Computed values

Formula & Symmetry & System & Functional & Remark & Result & expt. \\
\hline
BN & P$\bar{6}$m2, #187 & free-standing 2D crystal, 3-layer & r2SCAN & - & electron band mass 0.49 m_e & - \\
ordered TiSi$_{0.875}$Ge$_{0.125}$ & P2/m, #10 & neutral vacancy on the silicon sublattice (VSi) (site 2 of 5), 32-atom simulation cell, with respect to the elemental phases & PBEsol & - & formation energy E$_{f}$ 2.13 eV & - \\
ordered Ga$_{0.4}$Al$_{0.6}$P$_{0.6}$As$_{0.4}$(100) & Imm2, #44 & 5.9 Å thick & PBE & - & EA 4.99 eV & - \\
ordered Mg$_{0.5}$Zn$_{0.5}$Al$_{2}$O$_{4}$ & F$\bar{4}$3m, #216 & - & HSE06+D3(BJ) & - & calculated VBM–CBM gap 6.30 eV & - \\
Nb2GeSe & Imm2 & (100) surface, 6.9 Å film & PBE+SOC & - & DOS near E$_{F}$ (about ±0.2 eV) 0.869 states/eV per atom & - \\
ordered Sn$_{0.2}$Ge$_{0.8}$ & Cm, #8 & substitutional phosphorus on the tin site (PSn) (site 1 of 2), 1 of 6 replaced & PET-OMAD-S (machine-learned potential) & - & substitutional energy 0.09 eV & - \\
C15 HfFe2 & Fd-3m & neutral Fe-on-Hf antisite, 24-atom cell & PBE & - & mean outward displacement of first-shell atoms from the defect site -0.031 Å; largest displacement magnitude among host-lattice atoms 0.121 Å & - \\
Mg$_{5}$Pb & P$\bar{6}$2m, #189 & - & r2SCAN & - & DOS near E$_{F}$ (about ±0.4 eV) 0.395 states/eV per atom & - \\
ZrTiW2N2 & Amm2 & - & PET-MAD-S 1.6 (machine-learned potential) & - & cell volume per atom 13.0 Å3/atom & - \\
CoNiSi4 & R-3m & (11-20) surface, 7.6 Å film & SevenNet-0 (machine-learned potential) & - & surface formation energy 1.00 J/m² & - \\
zinc-blende GaAs & F-43m & (110) surface, 8.1 Å film & LDA & - & EA 4.19 eV & electron affinity = 4.07 eV (single crystal, (110) face, photoelectric threshold minus gap) \\
MgV$_{2}$O$_{6}$ & C2/m, #12 & - & PBE & - & unit-cell edge length a 10.12 Å; cell parameter along the b axis 3.472 Å; c-axis length 7.092 Å; mass density 2.980 g cm⁻³; mean distance to the closest neighbouring atom 1.748 Å; β (conventional cell) 96.41 deg & - \\
Ba3HfTi2O9 & Pmm2 & Cl substituting for O (site 5 of 6), 1 in 18 & rSCAN & doubtful: it includes the strain energy of another functional's geometry & substitutional energy 4.32 eV & - \\
ordered Cs$_{1.5}$K$_{0.5}$PO$_{3}$F & Pmn2$_{1}$, #31 & - & PBEsol & - & cell volume per atom 19.3 Å3/atom & - \\
Ga$_{5}$AlSb$_{6}$ & P3m1, #156 & neutral vacancy on the gallium sublattice (VGa) (site 1 of 5), calculated in a cell of 36 atoms & HSE06 & - & calculated HOMO-LUMO energy gap ΔE$_{HL}$ 0.000 eV & - \\
ordered Ga$_{0.5}$Al$_{0.5}$N(100) & Pmn2$_{1}$, #31 & 9.5 Å thick & LDA & - & EA 3.86 eV & - \\
α-MoSi$_{2}$(001) & I4/mmm, #139 & 3.9 Å thick & PBE & - & DOS near E$_{F}$ (about ±0.2 eV) 1.141 states/eV per atom & - \\
ordered AlAs$_{0.75}$P$_{0.25}$ & P$\bar{4}$3m, #215 & - & LAK & - & electron band mass 0.33 m_e & - \\
ordered W$_{0.5}$Mo$_{0.5}$(010) & Cmmm, #65 & 6.7 Å thick & PBE & - & DOS near E$_{F}$ (about ±0.2 eV) 0.920 states/eV per atom & - \\
InAl$_{2}$N$_{3}$ & Cmc2$_{1}$, #36 & - & r2SCAN & - & Θ$_{D}$ (elastic) 639.9 K & - \\
In4Se3S & P3m1 & neutral Se vacancy (site 3 of 3), 32-atom cell, from the pure elements & rSCAN & doubtful: it includes the strain energy of another functional's geometry & formation energy E$_{f}$ 2.51 eV & - \\
CaNi$_{2}$Si$_{2}$(100) & I4/mmm, #139 & 4.0 Å thick & LDA & - & DOS near E$_{F}$ (about ±0.2 eV) 0.802 states/eV per atom & - \\
CdSnO$_{3}$ & C2/m, #12 & - & HSE06@PBE & - & calculated largest gap near E$_{F}$ 2.240 eV; calculated HOMO-LUMO energy gap ΔE$_{HL}$ 2.240 eV & CdSnO3 (Pnma): band gap = 3.0 eV (powder) \\
TaMoS$_{2}$Se$_{2}$ & Pm, #6 & - & rev-vdW-DF2 & - & DOS near E$_{F}$ (about ±0.2 eV) 0.542 states/eV per atom & - \\
zinc-blende BP & F$\bar{4}$3m, #216 & - & r2SCAN & doubtful: it includes the strain energy of another functional's geometry & formation energy -0.49 eV/atom & formation enthalpy = -29 kcal/mol (cubic, 295 K, from violet phosphorus) \\
ZrO$_{2}$(010) & Pnma, #62 & 8.0 Å thick & BLYP & - & IP 7.11 eV & - \\
WSeTe & Pnnm, #58 & free-standing 2D crystal, 2-layer & rev-vdW-DF2 & doubtful & electron band mass 0.53 m_e & - \\
Sc$_{4}$AlInN$_{6}$(010) & C2/m, #12 & 9.4 Å thick & r2SCAN & - & IP 3.62 eV & - \\
CoNiSi$_{2}$ & - & film, in (110) orientation,, ~9 Å thick ({110} of the parent tetragonal lattice), outermost Co replaced by Cu & PBE & - & electron work function 4.63 eV & - \\
Be$_{4}$ReGa & F$\bar{4}$3m, #216 & neutral interstitial hydrogen ($\mathrm{H_{i}}$), 24-atom simulation cell, with respect to the elemental phases & PBEsol & - & formation energy E$_{f}$ 0.35 eV & - \\
Ga3Al2AsSb4 & Imm2 & (100) surface, 4.3 Å film & PBEsol & - & mean distance to the closest neighbouring atom 2.558 Å; slab thickness between the outermost nuclei 3.212 Å; smallest interatomic separation 2.401 Å & - \\
Pb$_{2}$SnSSe$_{2}$(11$\bar{2}$0) & P3m1, #156 & 6.5 Å thick & PBE & - & IP 4.41 eV & - \\